First-principles data

Formula	Space group	System	Functional	Cell volume per atom [Å³ per atom]	expt.
HfZr3Se8	P-3m1	+1% biaxial strain in the (0001) plane	r²SCAN+rVV10	25.9	-
ordered ZrS<sub>1.5</sub>Se<sub>0.5</sub>	Imm2, no. 44	-	MACE-MPA-0 (machine-learned potential)	25.1	-
intermetallic YCu<sub>4</sub>Al<sub>8</sub>	I4/mmm, no. 139	-	rev-vdW-DF2	15.4	-
magnesium indium silicide (Mg<sub>3</sub>In<sub>3</sub>Si<sub>2</sub>)	Pm, no. 6	under biaxial strain of -1.2% in the (001) plane	PET-MAD-S 1.6 (machine-learned potential)	22.1	-
HfSSe	P3m1, no. 156	-	rev-vdW-DF2	23.4	-
B1 lead selenide	-	uniaxial strain ε = +2% along [110]	DFT (LDA)	27.2	unstrained PbSe (Fm-3m): volume 28.67 Å³/atom (298 K, diffraction)
tungsten molybdenum oxide (W<sub>2</sub>MoO<sub>9</sub>)	P4/mmm, no. 123	-	PET-MAD-S 1.6 (machine-learned potential)	13.7	-
SnZrGe<sub>4</sub>Si<sub>2</sub>O<sub>16</sub>	Cm, no. 8	uniaxial strain ε = -0.8% along [001]	DFT-r2SCAN	9.7	-